GGA-PBEsol run on TaMoVCrC2 in P4mm, no. 99, -1% uniaxial strain along [110] finished: lowest optical phonon at the zone centre (negative if imaginary) = 143.1 cm⁻¹
HISS run on Zr3Te2Se in R32, no. 155 (remark: without LO-TO splitting) finished: highest zone-center phonon = 245 cm⁻¹
MS0 run on VFePt2 in P4/mmm (remark: doubtful) finished: magnetic moment = 0.25 μB per atom
HSE run on Pb2SnSeTe2 in Imm2, no. 44 finished: volume = 32.2 Å³ per atom
CHGNet 0.3.0 (machine-learned potential) run on CoGe2 (cobalt digermanide) in Cmce, no. 64 (remark: without LO-TO splitting) finished: highest zone-center phonon = 176 cm⁻¹
GGA-PBEsol run on CoCu2Sn2 in P-6m2 finished: lowest optical phonon at the zone centre (negative if imaginary) = 105.8 cm⁻¹
HISS run on ordered GaP0.8As0.2 in R3m, no. 160 finished: electron effective mass = 0.31 electron masses
HSE run on Al2B2P3As in P3m1, no. 156 finished: volume = 16.3 Å³ per atom
MS-PBEl run on TaWSi2As2 in P4mm, no. 99 finished: formation energy = -0.27 eV per atom
GGA-PBEsol run on Na2CdSnSeS3 in P1, no. 1 finished: bulk modulus = 26 GPa
WC run on KLiZnO2 in P3m1, no. 156 finished: formation energy = -1.60 eV per atom
r2SCAN+rVV10 run on SnMoS3Te in P3m1, no. 156 finished: volume = 23.3 Å³ per atom
r²SCAN run on Mg2HfTiO6 in R3, +1.5% uniaxial strain along [0001] finished: lattice constant a = 5.148 Å, lattice constant c = 14.17 Å, density = 5.683 g/cm³, mean distance to the nearest neighbour = 1.964 Å, shortest distance from Hf to its first shell of neighbours = 1.997 Å, longest distance from Hf to its first shell of neighbours = 2.204 Å
optPBE-vdW run on ordered Ta0.5Nb0.5Rh2Al3 in I4/mmm, no. 139 finished: volume = 14.7 Å³ per atom
r2SCAN+SOC run on In5NP2As2 in R3m, no. 160 finished: volume = 24.6 Å³ per atom
r²SCAN run on K2CaIBr3 in Cm, no. 8, +2% uniaxial strain along [010] finished: static dielectric constant = 7.2
GGA-PBEsol run on Zr4AgAl3 in I4/mmm, no. 139 finished: volume = 18.8 Å³ per atom
GGA-PBEsol run on ordered PtGa0.25Al0.75 in P4/mmm, no. 123 finished: formation energy = -0.82 eV per atom
GGA-PBEsol run on CsCl-type PdIn, +1.6% uniaxial strain along [110] finished: lowest optical phonon at the zone centre (negative if imaginary) = 137.2 cm⁻¹
GGA-PBEsol run on ordered MgAu2Se0.5S3.5 in P1, no. 1 finished: electron effective mass = 0.90 electron masses
HISS run on TaRh in Pmma, no. 51, on the lattice of MoRh (remark: doubtful: differences from other cells or methods may come from unequal k-meshes, smearings or other settings) finished: lowest optical phonon at the zone centre (negative if imaginary) = 30.84 cm⁻¹
r²SCAN run on ScIr2In in P4/mmm, no. 123 finished: formation energy = -0.74 eV per atom
HSE12 run on CoNi3In4 in Im-3m, no. 229 finished: density of states within about 0.2 eV of the Fermi level = 0.197 states/eV per atom, spin polarisation near the Fermi level = 8.00 %, largest spin moment on one atom = 1.898 μB
r²SCAN run on Au4Al in Cmmm, no. 65 finished: volume = 18.1 Å³ per atom; vs experimental value: Au4Al (P213): volume = 16.59 Å³/atom (diffraction)